First-principles data

We ran PBE on Ga8P7Sb (Cm) (+4.5% axial strain along [010] at fixed cross-section) and found that its energy relative to the unstrained cell is 17.00 meV/atom and its uniaxial stress, positive in tension is 5.415 GPa.
When wurtzite GaAs (P63mc) is calculated with r2SCAN+D3(BJ), the volume is 22.6 Å³/atom. When GaAs (F-43m) is measured, the volume is 22.59 Å³/atom (diffraction).
We ran r2SCAN on Li2CoCl4 (Cmmm) and found that its volume is 18.8 Å³/atom.
We ran PBEsol on magnesium zinc oxide (MgZn2O3) (P3m1) (+2.4% isotropic strain within the (0001) plane) and found that its computed band gap is 1.16 eV. When MgZn2O3 (alloy, P63mc) is measured, the band gap is 3.99 eV (film, optical transmission).
When Cu5Co3 intermetallic (P-6m2) (P = 12 GPa) is calculated with r2SCAN, the computed band gap is 0.00 eV.
When Sc4InN5 (C2/m) (+2% biaxial strain in the (001) plane, other dimensions held) is calculated with r2SCAN, the hole mass (harmonic mean over directions) is 0.559 m_e and the mean in-plane stress, positive in tension is 9.102 GPa.
When CuNi3Zn4 intermetallic (I4/mmm) (+0.8% isotropic strain within the (001) plane) is calculated with r2SCAN, the density of states within about 0.2 eV of the Fermi level is 0.384 states/eV per atom, the energy relative to the unstrained cell is 0.675 meV/atom and the mean in-plane stress, positive in tension is 0.945 GPa.
When calcium zinc oxide (Ca5ZnO6) (P-3m1) is calculated with HSE06@PBE, the computed band gap is 5.21 eV.
When Sc2PN (P4/mmm) is calculated with WC, the computed band gap is 0.00 eV.
We ran LDA (VWN) on a two-dimensional structure of chromium diselenide (in-plane uniaxial ε = +2%, ⊥ shortest lattice translation) and found that its density of states within about 0.2 eV of the Fermi level is 0.866 states/eV per atom, its spin polarisation near the Fermi level is 88.35 % and its largest spin moment on one atom is 2.315 μB.
When TaNiAl2 (I4/mmm) is calculated with PET-OMat-S (machine-learned potential), the elastic constant C44 is 33.07 GPa, the Poisson's ratio (Hill average) is 0.408, the longitudinal speed of sound in a polycrystal is 4.627 km/s, the transverse speed of sound in a polycrystal is 1.827 km/s and the elastic Debye temperature is 250.8 K.
We ran PBEsol on Ba2SbI (P3m1) and found that its volume is 50.6 Å³/atom.